{"formula": "Cr₂GaC (chromium gallium carbide)", "sg": "P6₃/mmc, No. 194", "xc": "DFT (r2SCAN)", "bulk modulus [GPa]": 144, "observed": "Cr2GaC (MAX phase, P63/mmc): bulk modulus = 188 GPa"}
{"formula": "GeTcO₄", "sg": "I4₁md, No. 109", "xc": "DFT (r2SCAN)", "bulk modulus [GPa]": 246}
{"formula": "NaI (sodium iodide)", "sg": "P6₃/mmc, No. 194", "xc": "DFT (r2SCAN)", "bulk modulus [GPa]": 17, "observed": "NaI (Fm-3m): bulk modulus = 16.1 GPa (295 K, average of room-temperature measurements in Landolt-Börnstein)"}
{"formula": "RuCo₃La₄", "sg": "R-3m, No. 166", "xc": "DFT (r2SCAN)", "bulk modulus [GPa]": 40}
{"formula": "Pt₃PaB₂", "sg": "Cmmm, No. 65", "xc": "DFT (r2SCAN)", "bulk modulus [GPa]": 223}
{"formula": "Al₂Be₃C₃", "sg": "P3m1, No. 156", "xc": "DFT (r2SCAN)", "bulk modulus [GPa]": 185}
{"formula": "Ti₄N", "sg": "Cmce, No. 64", "xc": "DFT (r2SCAN)", "bulk modulus [GPa]": 144}
{"formula": "Hg₂La", "sg": "P6/mmm, No. 191", "xc": "DFT (r2SCAN)", "bulk modulus [GPa]": 58}
{"formula": "Co₄MoHfMg₂", "sg": "P4/mmm, No. 123", "xc": "DFT (r2SCAN)", "bulk modulus [GPa]": 136}
{"formula": "SnIn₂CdSb₄", "sg": "Pmn2₁, No. 31", "xc": "r2SCAN+rVV10", "bulk modulus [GPa]": 45}
{"formula": "BaSi₆N₈", "sg": "Imm2, No. 44", "xc": "r2SCAN+rVV10", "bulk modulus [GPa]": 174}
{"formula": "LaCrCoSi2", "sg": "P4/nmm", "xc": "DFT (r2SCAN)", "bulk modulus [GPa]": 104}
{"formula": "KFe2Ge4O11(OH)", "sg": "P-1", "xc": "r2SCAN+U", "bulk modulus [GPa]": 127}
{"formula": "V₂Ti₂La₃Sr₂N₁₀", "sg": "I4/mmm, No. 139", "xc": "DFT (r2SCAN)", "bulk modulus [GPa]": 143}
{"formula": "RuFeNiMgO₆", "sg": "R3, No. 146", "xc": "r2SCAN+U", "bulk modulus [GPa]": 182}
{"formula": "Ag₂S (silver sulfide)", "sg": "Cmcm, No. 63", "xc": "DFT (r2SCAN)", "bulk modulus [GPa]": 36}
{"formula": "Nb₂O₃ (niobium(III) oxide)", "sg": "P4/m, No. 83", "xc": "DFT (r2SCAN)", "bulk modulus [GPa]": 227}
{"formula": "Cr₄Ta₂SiC₄P", "sg": "Pmma, No. 51", "xc": "DFT (r2SCAN)", "bulk modulus [GPa]": 185}
{"formula": "AlNiSi", "sg": "P-62m, No. 189", "xc": "DFT (r2SCAN)", "bulk modulus [GPa]": 151}
{"formula": "WMgNa₄O₆", "sg": "Fdd2, No. 43", "xc": "r2SCAN+rVV10", "bulk modulus [GPa]": 98}
{"formula": "Pd₃IrMn₄", "sg": "P4mm, No. 99", "xc": "DFT (r2SCAN)", "bulk modulus [GPa]": 143}
{"formula": "V₅O₈", "sg": "Pbca, No. 61", "xc": "r2SCAN+U", "bulk modulus [GPa]": 220}
{"formula": "KFe₂HSe₄O₁₂", "sg": "P2, No. 3", "xc": "r2SCAN+U", "bulk modulus [GPa]": 44}
{"formula": "Ag₂ZnI₄ (silver tetraiodozincate)", "sg": "I-4, No. 82", "xc": "DFT (r2SCAN)", "bulk modulus [GPa]": 17}